{"compound": "cubic ZnRhRuV", "space_group": "F-43m", "system": "(110) slab, slab thickness = 4.2 Å", "method": "r²SCAN+SOC", "work function Φ [eV]": 4.85}
{"compound": "MoW2S4Te2", "system": "neutral Mo-on-Te antisite (next to 1 Mo and 2 W) in a sheet, supercell of 27 atoms", "method": "PBEsol", "remark": "doubtful", "CBM depth below vacuum [eV]": 3.55}
{"compound": "cubic Cu3SbSe4", "space_group": "P-43m", "system": "Bi on the Se site, site fraction 1/16", "method": "HSE06", "density of states N(E) averaged over approximately EF ± 0.4 eV [states/eV per atom]": 0.227}
{"compound": "Hf5C4N", "system": "(100) surface slab, t_film ≈ 11 Å, surface ∥ parent {310}_cubic, outermost C → Si", "method": "PBEsol", "mean NN distance [Å]": 2.222, "distance between the outermost atomic planes [Å]": 11.55, "nearest-neighbour distance from a substitution site to the rest of the slab [Å]": 2.498}
{"compound": "orthorhombic PtNbGe", "space_group": "Pnma", "system": "(001) slab, slab thickness = 7.5 Å", "method": "r²SCAN+SOC", "remark": "doubtful: it includes the strain energy of another functional's geometry", "specific surface energy [J/m2]": 1.86}
{"compound": "cubic Sc3MgO", "space_group": "Pm-3m", "method": "HSE06", "density of states N(E) averaged over approximately EF ± 0.4 eV [states/eV per atom]": 0.457}
{"compound": "cubic AlCuRh2", "space_group": "Fm-3m", "system": "(110) slab, slab thickness = 10.4 Å", "method": "WC", "remark": "doubtful: it includes the strain energy of another functional's geometry", "specific surface energy [J/m2]": 2.10}
{"compound": "PdZn5", "space_group": "Cmmm", "system": "(010) surface, 5.8 Å film", "method": "N12", "remark": "doubtful", "density of states N(E) averaged over approximately EF ± 0.2 eV [states/eV per atom]": 0.409}
{"compound": "hexagonal Mn7As4", "space_group": "P-6m2", "method": "PBEsol", "formation energy [eV/atom]": -0.17}
{"compound": "Sc2Te", "system": "(100) surface slab, about 8 Å thick, with hafnium in place of the outermost scandium", "method": "vdW-DF3-opt1", "work function Φ [eV]": 3.95}
{"compound": "orthorhombic FeNaK2O3", "space_group": "Cmme", "system": "N on the O site (next to 1 Fe), site fraction 1/12", "method": "DD-PBE0", "calculated largest energy gap near the Fermi level [eV]": 2.556, "calculated ε(lowest unoccupied) − ε(highest occupied) [eV]": 2.556, "total spin moment ms of the cell [μ_B]": 1, "highest spin moment of any atom [μ_B]": 3.831}
{"compound": "tetragonal Co5Ir4", "space_group": "I4/mmm", "system": "(110) slab, slab thickness = 11.0 Å", "method": "PBEsol", "specific surface energy [J/m2]": 3.18}
{"compound": "Y3PtPd2In3", "space_group": "P31m", "method": "r2SCAN", "density of states N(E) averaged over approximately EF ± 0.4 eV [states/eV per atom]": 0.617}
{"compound": "orthorhombic Cr3Mn2Ta", "space_group": "Amm2", "method": "HSE06", "calculated band gap [eV]": 0.00}
{"compound": "scheelite-type ZrSiO4", "method": "r2SCAN", "density [g/cm^3]": 5.143, "mean NN distance [Å]": 1.734, "lattice parameter a [Å]": 4.742, "lattice constant c [Å]": 10.53, "average distance d_avg from Si to the 4 nearest atoms [Å]": 1.651, "measured": "density 5.16 g/cm³ (reidite, scheelite type), a = 4.738, c = 10.506 Å"}
{"compound": "tetragonal InAgY4", "space_group": "P4/mmm", "system": "(110) slab, slab thickness = 7.5 Å", "method": "LDA", "work function Φ [eV]": 2.76}